| Crystal | Space group | Case | experiment | Functional | Remark | Result |
|---|---|---|---|---|---|---|
| PdAlCl6 | P-1 | - | - | PET-OMAD-S (machine-learned potential) | - | bulk modulus B0 37 GPa |
| Ag2PdAuSn2 | #129 | - | - | DFT (r2SCAN) | - | ΔEf -0.14 eV per atom |
| HfZrI4Cl2 | #5 | -2% (001) biaxial strain | - | optB88-vdW | - | atomic volume 32.1 Å³/atom |
| CaBi2ZrO6 | #146 | - | - | GW (G₀W₀@HSE06) | - | threshold energy for strong absorption (10 per micrometer) 4.678 eV; reflectance R at λ = 589 nm 14.85 %; n(589 nm) 2.254; extinction coefficient at 589 nm 0.000; n(193 nm) 2.961; extinction coefficient at 193 nm 1.528 |
| MgHg2Hf3Ti3Ag3 | #35 | - | - | optB86b-vdW | - | D(E) averaged from about 0.4 eV below to about 0.4 eV above EF 0.662 states/eV per atom |
| RbKHfCl6 | #82 | - | - | HLE16 | doubtful | electron band mass 4.24 mₑ |
| KAg2PCl6 | #146 | - | - | vdW-DF2 | - | calculated bandgap energy 2.34 eV |
| TaSiC2 | #115 | at the lattice parameters of TiSiC2 | - | DFT (r2SCAN) | - | D(E) averaged from about 0.2 eV below to about 0.2 eV above EF 0.503 states/eV per atom; average vF 4.246 10⁵ m/s |
| WMo3S6Se2 | #44 | pressurized to 1 GPa | - | optB88-vdW | - | directionally averaged hole effective mass (harmonic mean) 0.748 mₑ |
| Co2NiSi2 | #160 | - | - | DFT-LDA | - | calculated bandgap energy 0.00 eV |
| Zr2Ti2W3N7 | R3m | - | - | PET-OMat-S (machine-learned potential) | - | bulk modulus B0 285 GPa |
| Pd8AuGe2 | C2/m | - | - | MACE-MPA-0 (machine-learned potential) | - | bulk modulus B0 139 GPa |
| titanium dioxide | #40 | at the lattice parameters of GeO2 | unstrained TiO2 (anatase, I41/amd): hole mass 0.8 m_e (298 K) | DFT (r2SCAN) | - | directionally averaged hole effective mass (harmonic mean) 2.479 mₑ; 50th-percentile optical transition energy 7.306 eV |
| TiRhCoGe | R3m | +0.8% biaxial strain in the (0001) plane | - | DFT (PBEsol) | doubtful | directionally averaged hole effective mass (harmonic mean) 0.465 mₑ |
| CrMn2Cu | #225 | - | - | DFT (r2SCAN) | - | atomic volume 13.4 Å³/atom |
| Ag2MgZrSeS3 | Pm | - | - | DFT (PBEsol) | - | ⟨d⟩ from the Ag site to its 6 NNs 2.818 Å |
| Cs2AuIrCl6 | #225 | - | - | DFT (PBEsol) | - | D(E) averaged from about 0.2 eV below to about 0.2 eV above EF 0.755 states/eV per atom |
| Cr6WSi | #200 | - | - | hybrid DFT (HSE06) | - | D(E) averaged from about 0.2 eV below to about 0.2 eV above EF 0.402 states/eV per atom; arithmetic mean of the Voigt and Reuss shear moduli 112.1 GPa; modulus of elasticity (Hill average) 296.9 GPa; C11 541.0 GPa; C12 151.4 GPa; C44 76.12 GPa |
| Fe2AlB2 MAB phase | - | parallel spin configuration | Fe2AlB2 (orthorhombic Fe2AlB2 type, Cmmm): saturation moment per atom 0.5 μB (powder, SQUID magnetometry) | PBEsol+SOC | - | magnetization M 0.47 μ_B/atom |
| silica | #14 | -2.25% (100) biaxial strain | unstrained SiO2 (rutile (stishovite), P42/mnm): highest zone-centre phonon 967 cm⁻¹ (Raman scattering) | DFT (PBEsol) | without LO-TO splitting | maximum zone-center phonon frequency (no LO-TO splitting) 1243 cm-1 |
| Zr5MnRh4 | #123 | - | - | PET-OMat-S (machine-learned potential) | - | bulk modulus B0 160 GPa |
| Hf2ZrCo | #36 | - | - | HISS | - | D(E) averaged from about 0.2 eV below to about 0.2 eV above EF 0.678 states/eV per atom |
| Pd2Ge3 | #194 | - | - | rVV10 | - | atomic volume 18.5 Å³/atom |
| WRh2 | I4/mmm | - | - | DFT (PBEsol) | - | calculated bandgap energy 0.00 eV |